First-principles data

- LuScTa2O8 (P2): DFT (PBE) formation energy per atom -3.2 eV atom⁻¹
- Pb2Zr2Se3Te3 (Amm2): rev-vdW-DF2 formation energy per atom -0.7 eV atom⁻¹
- GaAlB2P4 (Pmm2): SevenNet-l3i5 (machine-learned potential) cell volume per atom 16 Å³/atom
- Ni2RuCuAl2 (P-4m2): PW91 density of states N(E) averaged over approximately EF ± 0.2 eV 0.824 states/eV per atom
- WS2, sheet, +1% biaxial strain in its plane: DFT (PBE) electron work function 5.7 eV
- Al3PAs2 (I-4m2): GW (G0W0@PBE) calculated smallest direct gap 2.491 eV
- In3GaTe3Se (Immm), +0.8% uniaxial strain along [100]: DFT (r2SCAN) unit-cell edge length a 6.120 angstrom, unit-cell edge length b 6.117 angstrom, unit cell dimension c 12.00 angstrom, volumetric mass density 6.476 g/cm^3, average nearest-neighbor distance 2.946 angstrom, shortest Te–neighbor distance in the first coordination shell 2.965 angstrom
- Au3Cu (Pm-3m): DFT (r2SCAN) average band velocity magnitude at EF 9.587 10⁵ m/s
- pyrochlore Ca2Nb2O7, +1% biaxial strain in the (110) plane: HSE06@PBE calculated smallest direct gap 3.687 eV
- wurtzite InSb, -0.5% biaxial strain in the (0001) plane: DFT (PBEsol) lowest zone-center optical phonon frequency (negative if imaginary) 28.55 cm⁻¹
- HfSSe, sheet, +0.8% uniaxial strain along a shortest lattice vector: DFT (PBEsol) (remark: doubtful) effective mass of electrons 0.35 m₀
- NaHTeO4 (P2_1/c): DFT (PBE) calculated smallest direct gap 2.328 eV
- Ga2TeSe, sheet, +4.5% uniaxial strain along a shortest lattice vector, other dimensions held: DFT (PBE) (remark: without LO-TO splitting) highest Γ-point phonon frequency 274 cm⁻¹
- Au4Ag (C2/m), +1.5% uniaxial strain along [010]: EAM (force field) cell volume per atom 17 Å³/atom
- AuAg3 (Cmmm): RPBE+SOC density of states N(E) averaged over approximately EF ± 0.2 eV 0.280 states/eV per atom, average band velocity magnitude at EF 11.89 10⁵ m/s
- BC8 Sn: rev-vdW-DF2 cell volume per atom 34 Å³/atom; vs lab value: Sn (I41/amd): volume 27.06 Å³/atom (298 K, diffraction)
- TiAl2 (Cmmm): PET-OMat-S (machine-learned potential) lowest zone-center optical phonon frequency (negative if imaginary) 212.5 cm⁻¹
- FeSb (Cmcm), -2.4% biaxial strain in the (001) plane: DFT (LDA) net magnetization 0.0 μB per atom
- α-TeO2 (P41212), -3.6% uniaxial strain along [110]: DFT (PBEsol) effective mass of electrons 0.73 m₀
- NiPt2 (Fm-3m): DFT (r2SCAN) (remark: doubtful) lowest zone-center optical phonon frequency (negative if imaginary) 143.4 cm⁻¹
- PdNi3 (Cmmm): MEAM (force field) modulus of rigidity (Hill average) 77.31 GPa, VRH Young's modulus 203.8 GPa
- NaLuS2 (R-3m), +4.5% uniaxial strain along [1-100]: HSE06@PBE calculated smallest direct gap 4.343 eV
- TiTaAl2 (Pmmm): DFT (PBE) lowest zone-center optical phonon frequency (negative if imaginary) 86.47 cm⁻¹
- ScInN2 (R3m): DFT (PBE) (remark: doubtful) one-third of the trace of the high-frequency dielectric tensor 7.129, mean long-wavelength refractive index 2.670
- Cs2SnI6 (Fm-3m), -1% uniaxial strain along [001]: DFT (PBEsol) (remark: without LO-TO splitting) highest Γ-point phonon frequency 158 cm⁻¹
- MgZnSi2N4 (P2_1), -4.5% uniaxial strain along [001]: MACE-MPA-0 (machine-learned potential) total energy per atom referenced to zero strain 18.00 meV/atom, uniaxial stress (+ tensile, − compressive) -12.09 GPa
- hexagonal Y2O3 (P-3m1): DFT (PBEsol) static εr 19; vs lab value: Y2O3 (Ia-3): static permittivity 15 (approximate value)
- AlPbTe (R-3m): rev-vdW-DF2 volumetric mass density 6.191 g/cm^3, average nearest-neighbor distance 2.739 angstrom, unit-cell edge length a 3.954 angstrom, unit cell dimension c 42.99 angstrom, mean distance d_avg of the 4 nearest atoms from the Al site 2.720 angstrom
- La2Ir2Ga3Sb3 (Cm): PET-MAD-S 1.6 (machine-learned potential) cell volume per atom 23 Å³/atom
- ZnN4H8Br2 (C2/m): PET-MAD-S 1.6 (machine-learned potential) formation energy per atom -0.4 eV atom⁻¹
- KNi2Se2 (I4/mmm), +1% biaxial strain in the (001) plane: DFT (PBEsol) unit-cell edge length a 3.911 angstrom, unit cell dimension c 12.62 angstrom, volumetric mass density 5.409 g/cm^3, average nearest-neighbor distance 2.544 angstrom, shortest Ni–neighbor distance in the first coordination shell 2.347 angstrom, longest Ni–neighbour distance in the first coordination sphere 2.347 angstrom; vs lab value: unstrained KNi2Se2 (tetragonal ThCr2Si2-type, I4/mmm): a = 3.91, c = 13.414 Å (powder, diffraction)
- Mg2Zn3O5 (R3m): PET-OMat-S (machine-learned potential) cell volume per atom 12 Å³/atom